Computed values

Task: estimate the PW91 result for a (0001)-oriented surface of Au-Cu compound Au<sub>2</sub>Cu [#164] (13.2 Å slab).
Answer: calculated band gap 0.0 eV

Task: estimate the PW91 result for a (100)-oriented surface of scandium oxide Sc<sub>2</sub>O<sub>3</sub> [#12] (16.9 Å slab).
Answer: calculated band gap 3.8 eV
As measured, bulk Sc2O3 (cubic, Ia-3) has a band gap of 6.0 eV.

Task: estimate the HSE06@PBE result for the lanthanum yttrium niobium oxide LaY<sub>5</sub>Nb<sub>2</sub>O<sub>14</sub> [#12].
Answer: calculated band gap 4.9 eV

Q: What does TPSS give for the hafnium aluminum germanide Hf<sub>8</sub>Al<sub>3</sub>Ge [#89]?
A: The calculated band gap is 0.0 eV.

Task: estimate the optB88-vdW result for 2H-CdI<sub>2</sub> [#164].
Answer: calculated band gap 2.2 eV
In the lab, CdI2 (P-3m1) shows a band gap of 3.48 eV (an indirect gap, at 77 K, by optical absorption, on a single crystal).

Task: estimate the PBE0@PBE result for the (11-20) surface of Ga2AlP2As [P3m1] (3.9 Å film).
Answer: calculated band gap 3.3 eV

Q: What does r2SCAN+rVV10 give for the antifluorite Mg<sub>2</sub>Sn(111) surface [#225] (7.9 Å slab)?
A: The calculated band gap is 0.7 eV.
As measured, bulk Mg2Sn (C1, Fm-3m) has a band gap of 0.33 eV.

Task: estimate the DFT-LDA result for the trirutile-type MgTa<sub>2</sub>O<sub>6</sub>(001) surface (13.8 Å slab).
Answer: calculated band gap 2.5 eV
When MgTa2O6 (P42/mnm) is measured, the optical gap is 4.28 eV (at an unstated temperature, from the absorption edge in transmission, on a single crystal).

Task: estimate the r2SCAN meta-GGA result for the SnPb<sub>2</sub>Si<sub>3</sub>Ge<sub>6</sub>(10-10) surface [#157] (18.7 Å slab).
Answer: calculated band gap 0.0 eV

Q: What does DFT (PBEsol) give for In<sub>2</sub>GaAsP<sub>2</sub> [#99]?
A: The calculated band gap is 0.0 eV.

Task: estimate the r2SCAN meta-GGA result for the rock-salt CeS(110) surface (16.1 Å slab).
Answer: calculated band gap 0.0 eV
In the lab, bulk CeS (cubic, Fm-3m) shows a band gap of 0 eV (metallic, no gap).

Q: What does PBE0@PBE give for the lithium gallium aluminum oxide Li<sub>3</sub>GaAl<sub>2</sub>O<sub>6</sub> [#12]?
A: The calculated band gap is 7.7 eV.

Task: estimate the HSE06@PBE result for the (100) surface of ZrO2 [Pca21] (10.4 Å film).
Answer: calculated band gap 5.5 eV
Experiment gives bulk ZrO2 (phase not stated) a band gap of 5.8 eV (indirect).

Q: What does PBE0@PBE give for a 2D slab of AlOF [#59] (3 ML)?
A: The calculated band gap is 8.1 eV.

Task: estimate the r2SCAN meta-GGA result for the CoNiGeSi(010) surface [#26] (17.8 Å slab).
Answer: calculated band gap 0.0 eV

Task: estimate the HSE06@PBE result for Na<sub>3</sub>BS<sub>3</sub> [#15].
Answer: calculated band gap 3.7 eV

Task: estimate the DFT (PBE) result for PbSnSSe [P3m1].
Answer: calculated band gap 0.0 eV

Q: What does DFT (PBEsol) give for Zn2SnSiN4 [Pc]?
A: The calculated band gap is 1.6 eV.

Task: estimate the HSE06@PBE result for the HCdOCl(11-20) surface [#186] (9.1 Å slab).
Answer: calculated band gap 4.4 eV

Task: estimate the DFT (PBEsol) result for a (111) surface slab of Pt-In compound PtIn<sub>2</sub> (approx. thickness 15 Å, Ga instead of the outermost In).
Answer: calculated band gap 0.0 eV

Task: estimate the WC result for the (0001) surface of α-Ti [P63/mmc] (4.6 Å film).
Answer: calculated band gap 0.0 eV
Measurements on bulk Ti (P63/mmc) find a band gap of 0 eV (a metal, no gap).

Q: What does vdW-DF-C09 give for BaMg2Sb2 [P4/nmm]?
A: The calculated band gap is 0.0 eV.

Task: estimate the PBE0@PBE result for a 2D slab of Bi<sub>2</sub>Br<sub>3</sub>I<sub>3</sub> [#8] (layer number N = 1).
Answer: calculated band gap 4.2 eV

Q: What does DFT (PBE) give for the (311) surface of α-Sn [Fd-3m] (10.0 Å film, hydrogen-capped)?
A: The calculated band gap is 0.4 eV.
As measured, bulk Sn (α, Fd-3m) has a band gap of 0.0 eV (0 K).

Task: estimate the SCAN result for the rock-salt PbSe(001) surface [#225] (18.3 Å slab).
Answer: calculated band gap 0.9 eV
In experiments on bulk PbSe (Fm-3m), the band gap is 0.28 eV (direct).

Task: estimate the r2SCAN meta-GGA result for the (010) surface of VCo2NiSi2 [P21/m] (7.1 Å film).
Answer: calculated band gap 0.0 eV

Task: estimate the revPBE+D3(BJ) result for the gallium sulfide GaS [#166].
Answer: calculated band gap 1.6 eV
When GaS (3-layer polytype, R-3m) is measured, the band gap is 2.55 eV (film, room-temperature photoluminescence).

Task: estimate the HSE06 hybrid DFT result for the lead hafnium titanium oxide Pb<sub>2</sub>HfTiO<sub>6</sub> [#87].
Answer: calculated band gap 3.4 eV

Task: estimate the DFT (PBEsol) result for the (100) surface of InGaAl3As5 [Imm2] (6.1 Å film).
Answer: calculated band gap 0.0 eV

Q: What does WC give for the (110) surface of ZrTiSi4 [F222] (6.4 Å film)?
A: The calculated band gap is 0.0 eV.

Task: estimate the HSE06@PBE result for thortveitite-type Mg<sub>2</sub>As<sub>2</sub>O<sub>7</sub>.
Answer: calculated band gap 4.9 eV

Task: estimate the HSE06@PBE result for the InAlPAs(11-20) surface [#156] (6.2 Å slab).
Answer: calculated band gap 1.6 eV